Calculated properties

| crystal | space group | system | theory | result | measured |
|---|---|---|---|---|---|
| Ge$_{2}$OF$_{5}$ | C2/m | - | SevenNet-l3i5 (machine-learned potential) | V/N 12.0 Å³/atom | - |
| GaInAl2N4 | P4/mmm | - | PBE | theoretical minimum direct band gap 2.381 eV | - |
| ScGaO3 | P63/mmc | -2.4% biaxial strain in the (11-20) plane | HSE06 | theoretical bandgap 4.90 eV | - |
| Ti$_{2}$Si$_{3}$C$_{3}$Sn$_{2}$ | R3m | - | LDA | magnetic moment 0.00 μ_B/atom | - |
| VTiSi$_{4}$ | Amm2 | uniaxial [001] strain of +1.5% | PBE | unit cell dimension a 3.563 Å; b-axis lattice constant 3.481 Å; c-axis length 13.46 Å; calculated density 4.199 g/cc; average nearest-neighbour interatomic distance 2.486 Å; minimum distance from Si to its nearest neighbors 2.401 Å | - |
| SnSi$_{2}$O$_{6}$ | C222 | - | BLYP | electron effective mass 0.74 m0 | - |
| ZnCu$_{2}$Ni | P4/mmm | - | r2SCAN | V/N 11.5 Å³/atom | volume 12.01 Å³/atom (diffraction) |
| Sn2Ge2SeTe3 | Pm | -2.25% uniaxial strain along [100] | rev-vdW-DF2 | V/N 28.7 Å³/atom | - |
| NbTa$_{2}$Te$_{6}$ | Cm | - | PBE+D3(BJ) | unit cell dimension a 14.48 Å; b-axis lattice constant 3.598 Å; c-axis length 9.211 Å; calculated density 8.972 g/cc; average nearest-neighbour interatomic distance 2.739 Å; lattice parameter β (conventional cell) 109.7 ° | - |
| NiRu$_{2}$Pt | P$\bar{6}$m2 | - | PBEsol | E$_{f}$ 0.16 eV per atom | - |
| In$_{5}$P$_{2}$As$_{3}$ | Imm2 | - | HSEsol | theoretical minimum direct band gap 0.622 eV | In5P2As3 (alloy, F-43m): band gap 0.79 eV (film, 77 K, photoluminescence) |
| Pb2ScTaS6 | C2/m | - | SevenNet-l3i5 (machine-learned potential) | Voigt–Reuss–Hill shear modulus 21.35 GPa; E$_{Hill}$ 57.83 GPa; ν$_{VRH}$ 0.354; longitudinal sound speed in the polycrystalline material 3.981 km/s; polycrystalline shear wave velocity 1.892 km/s; Debye temperature Θ$_{D}$ from the average sound velocity 222.2 K | - |
| spinel Co$_{2}$SiO$_{4}$ | - | biaxial ε$_{∥}$ = -3%, (001) plane | rigid-ion Morse (force field) | V/N 9.4 Å³/atom | unstrained Co2SiO4 (Pnma): volume 10.51 Å³/atom (55 K, diffraction) |
| FeBi$_{2}$ScO$_{6}$ | R3 | biaxial ε$_{∥}$ = -2%, (0001) plane | PBEsol+U | hole effective mass m$_{h}$* harmonically averaged over directions 1.440 m0; maximum atom-resolved spin moment 4.185 Bohr magnetons; strain energy 10.51 meV/atom; average in-plane stress (σ$_{xx}$ + σ$_{yy}$)/2 (tensile > 0) -6.491 GPa | - |
| ZnCdTe$_{2}$ | R3m | - | bond-order (force field) | V/N 30.7 Å³/atom | - |
| In$_{2}$PAs | R3m | - | r2SCAN | lowest zone-centre optic mode frequency (negative when imaginary) 49.49 1/cm | - |
| HfMoN2 | P-3m1 | - | LDA | incompressibility 330 GPa | - |
| Sn$_{3}$N$_{4}$ | P31c | - | TPSS | theoretical minimum direct band gap 0.407 eV | Sn3N4 (γ, spinel, Fd-3m): band gap 1.55 eV |
| ZrTiSe4 | - | sheet | GFN1-xTB (tight binding) | electronic density of states near the Fermi level (within about 0.2 eV) 0.600 states/eV per atom | - |
| Mn3Fe3Ga2 | Amm2 | +1.5% biaxial strain in the (010) plane | PBEsol | V/N 11.6 Å³/atom | - |
| cubic TiCaO$_{3}$ | - | P = 12 GPa | GLLB-SC | theoretical bandgap 4.18 eV | TiCaO3 (Pnma) at ambient pressure: band gap 3.5 eV (powder) |
| In₃GaAlSb₅ | #1 | Cm ordered phase, 37% dissimilar pairs | PBE | theoretical bandgap 0.00 eV | - |
| GaBP$_{2}$ | P3m1 | biaxial ε$_{∥}$ = -0.8%, (0001) plane | PBE+D3(BJ) | V/N 15.6 Å³/atom | - |
| TcW$_{3}$ | Pm$\bar{3}$n | - | PBE | electronic density of states near the Fermi level (within about 0.2 eV) 0.892 states/eV per atom | - |